Calculated properties

Formula & Symmetry & System & Method & Remark & Result & expt. \\
\hline
perovskite barium metastannate & - & - & GGA-PBEsol & - & cell volume per atom 14 A^3/atom & volume 13.87 Å³/atom (diffraction) \\
orthorhombic nickel monogermanide & Pnma & - & r2SCAN meta-GGA & - & reflectance R at λ = 589 nm 55.16 %; refractive index at 589 nm 3.342; optical constant k at λ = 589 nm 3.311; refractive index at 193 nm 1.216; optical constant k at λ = 193 nm 2.497 & - \\
N1 Ni8 & Fm-3m & - & GGA-PBEsol & - & electronic DOS in a window of about ±0.4 eV centered on the Fermi energy 1.503 states/eV per atom; spin polarisation near the Fermi level -32.29 %; largest local spin magnetic moment μ_spin 0.622 Bohr magnetons & - \\
Cd1 F6 K2 Zn1 & P4/mmm & 1 + 1 superlattice & GGA-PBEsol & doubtful & harmonic mean of the directional hole effective masses 0.875 m_e & - \\
C1 Ga2 N1 Zr6 & C2/m & 1 + 1 superlattice & WC & doubtful: it includes the strain energy of another functional's geometry & formation enthalpy -1.0 eV atom⁻¹ & - \\
Ca1 Ge1 Pd2 Si1 & I4mm & - & r2SCAN meta-GGA & - & cell volume per atom 18 A^3/atom & - \\
TiNbAl2 & P4/mmm & 3 + 3 superlattice & PET-OMat-S (machine-learned potential) & - & cell volume per atom 17 A^3/atom & - \\
Bi1 Co1 In2 La1 & P4/mmm & - & r2SCAN meta-GGA & - & theoretical band gap 0.0 eV & - \\